DFT results

1. In7GaAs5Sb3 (R3m), neutral gallium on the indium site (GaIn) (site 1 of 7), simulation box of 48 atoms: PBE0 theoretical widest gap near the Fermi level 0.544 eV, theoretical gap between filled and empty levels 0.544 eV
2. Hg2Zn2S3Se (Cm), neutral S interstitial, 32-atom cell: HSE06 theoretical widest gap near the Fermi level 1.208 eV, theoretical gap between filled and empty levels 1.208 eV
3. SrAg2SeTe (P3m1): HSE06 theoretical widest gap near the Fermi level 1.214 eV, theoretical gap between filled and empty levels 1.214 eV
4. CdZn2Te3 (Cc), thallium substitutional on cadmium (TlCd), site fraction 1/6: LDA theoretical widest gap near the Fermi level 0.356 eV, theoretical gap between filled and empty levels 0.000 eV
5. bromellite (BeO), silicon substitutional on beryllium (SiBe), site fraction 1/24: GW (G0W0@PBEsol) (remark: doubtful) theoretical widest gap near the Fermi level 5.270 eV [expt.: undoped BeO (P63mc): band gap = 10.6 eV]
6. In4GaAl2P7 (Imm2), sulfur substitutional on phosphorus (SP) (site 3 of 7), site fraction 1/14: HSE06 theoretical widest gap near the Fermi level 1.706 eV, theoretical gap between filled and empty levels 0.000 eV
7. PbCd5S2Se4 (Cm), neutral selenium vacancy defect (VSe) (site 2 of 4), simulation box of 36 atoms: HSE06 theoretical widest gap near the Fermi level 1.527 eV, theoretical gap between filled and empty levels 1.527 eV
8. InGa6N7 (R3), neutral native nitrogen interstitial (N_i), simulation box of 28 atoms: HSE06 (remark: doubtful) theoretical widest gap near the Fermi level 1.273 eV
9. AlB5P5As (Pm), neutral B-on-P antisite (site 5 of 5), 24-atom cell: HLE17 theoretical widest gap near the Fermi level 0.374 eV, theoretical gap between filled and empty levels 0.000 eV
10. Ga4SeS3 (C2/m), indium substitutional on gallium (InGa) (site 4 of 4), site fraction 1/24: HSE06+D3(BJ) theoretical widest gap near the Fermi level 2.282 eV, theoretical gap between filled and empty levels 2.282 eV
11. Rb2ZrF6 (P-3m1), oxygen substitutional on fluorine (OF), site fraction 1/18: HSE06 theoretical widest gap near the Fermi level 3.706 eV, theoretical gap between filled and empty levels 3.706 eV, net spin moment of the cell 1 μB, largest spin moment on one atom 0.871 μB
12. Zn5S2Se3 (Cm), arsenic substitutional on selenium (AsSe) (site 2 of 3), site fraction 1/9: HSE06 theoretical widest gap near the Fermi level 2.092 eV, theoretical gap between filled and empty levels 0.000 eV [expt.: ZnS0.4Se0.6 (alloy, F-43m): band gap = 2.83 eV (film, optical transmittance)]
13. Gd2SCl4 (C2/c), neutral sulfur on the chlorine site (SCl) (next to 2 Gd), simulation box of 28 atoms: HSE06 theoretical widest gap near the Fermi level 2.585 eV, theoretical gap between filled and empty levels 1.601 eV, net spin moment of the cell 57 μB, largest spin moment on one atom 7.012 μB
14. Cd3Hg2S3Se2 (C2): mTASK theoretical widest gap near the Fermi level 1.491 eV, theoretical gap between filled and empty levels 1.491 eV
15. BaSr3Zr4O12 (Pm): HISS theoretical widest gap near the Fermi level 5.955 eV, theoretical gap between filled and empty levels 5.955 eV
16. Ba2ZnBi2 (C2/c), mercury substitutional on zinc (HgZn), site fraction 1/6: HSE06 theoretical widest gap near the Fermi level 0.447 eV, theoretical gap between filled and empty levels 0.447 eV